{"compound": "Br1 Cl3 Pd1 Tl2", "space_group": "Amm2", "system": "+1.6% [001] uniaxial strain", "method": "MACE-MPA-0 (machine-learned potential)", "cell volume per atom [Å³ per atom]": 35.1}
{"compound": "Mg3 S4 Se2 Sn3", "space_group": "P3m1", "method": "r2SCAN", "cell volume per atom [Å³ per atom]": 22.0}
{"compound": "C1 N1 Ti1 W1", "space_group": "Amm2", "method": "SevenNet-0 (machine-learned potential)", "cell volume per atom [Å³ per atom]": 10.4}
{"compound": "α-lead(II) oxide", "system": "-0.8% [100] uniaxial strain", "method": "rVV10", "cell volume per atom [Å³ per atom]": 20.8, "measured": "unstrained PbO (P4/nmm): volume 19.65 Å³/atom (30 K, diffraction)"}
{"compound": "InAl3N4", "space_group": "Amm2", "system": "+1.5% biaxial strain in the (001) plane", "method": "PBEsol", "cell volume per atom [Å³ per atom]": 11.8}
{"compound": "Cs1 Li2 Sb1", "space_group": "R-3m", "method": "r2SCAN", "cell volume per atom [Å³ per atom]": 32.5}
{"compound": "Ag1 Ga6 Pt1", "space_group": "P-6m2", "method": "PBEsol", "cell volume per atom [Å³ per atom]": 17.0}
{"compound": "As2 B5 P3", "space_group": "R3m", "method": "r2SCAN", "cell volume per atom [Å³ per atom]": 12.5}
{"compound": "ordered Mg0.2Cd0.8Se", "space_group": "I-4m2", "method": "MS2", "cell volume per atom [Å³ per atom]": 28.2}
{"compound": "Ta4CoGe", "space_group": "I422", "method": "r2SCAN", "cell volume per atom [Å³ per atom]": 16.0}
{"compound": "Sr2GaAuN", "space_group": "P4/mmm", "method": "LDA", "cell volume per atom [Å³ per atom]": 21.1}
{"compound": "Sn5S2Te3", "space_group": "Cm", "method": "r2SCAN", "cell volume per atom [Å³ per atom]": 29.4}
{"compound": "Mn1 Pt1 Se4", "space_group": "P2/m", "method": "LDA", "remark": "not the ground state; doubtful: it relaxed to a cell whose proportions differ from the given one's by over 8%", "cell volume per atom [Å³ per atom]": 18.9}
{"compound": "MgY2SiO6", "space_group": "R-3", "method": "SevenNet-l3i5+D3(BJ) (machine-learned potential)", "cell volume per atom [Å³ per atom]": 10.4}
{"compound": "Al1 N3 Sc2", "space_group": "Immm", "system": "P = 2 GPa", "method": "PET-MAD-S 1.6 (machine-learned potential)", "cell volume per atom [Å³ per atom]": 10.3}
{"compound": "Hg1 S1 Se4 Zn4", "space_group": "R3m", "system": "(10-10)-plane biaxial strain: +1%", "method": "CAM-B3LYP", "cell volume per atom [Å³ per atom]": 24.0}
{"compound": "Au1 Zn4", "space_group": "I4/mmm", "method": "HSE06", "remark": "doubtful: this method may have relaxed the cell to another structure than the given one", "cell volume per atom [Å³ per atom]": 15.6}
{"compound": "O6 Pb1 Pd1 Pt2", "space_group": "Cmmm", "method": "optB88-vdW", "cell volume per atom [Å³ per atom]": 12.8}
{"compound": "LaScNb2O8", "space_group": "I-4", "method": "r2SCAN", "cell volume per atom [Å³ per atom]": 12.5}
{"compound": "In1 N1 Sc2", "space_group": "P6_3/mmc", "method": "r2SCAN", "cell volume per atom [Å³ per atom]": 17.1}
{"compound": "In3 Ni2", "space_group": "P-3m1", "system": "(11-20)-plane biaxial strain: -1%", "method": "r2SCAN+rVV10", "cell volume per atom [Å³ per atom]": 17.2, "measured": "unstrained In3 Ni2 (P-3m1): volume 17.65 Å³/atom (diffraction)"}
{"compound": "Al4P3Bi", "space_group": "R3m", "method": "PBEsol", "cell volume per atom [Å³ per atom]": 22.8}
{"compound": "Ba2AgAuO4", "space_group": "C2/m", "method": "r2SCAN", "cell volume per atom [Å³ per atom]": 18.0}
{"compound": "BeZnTe2", "space_group": "I-42d", "method": "MS0", "cell volume per atom [Å³ per atom]": 25.1}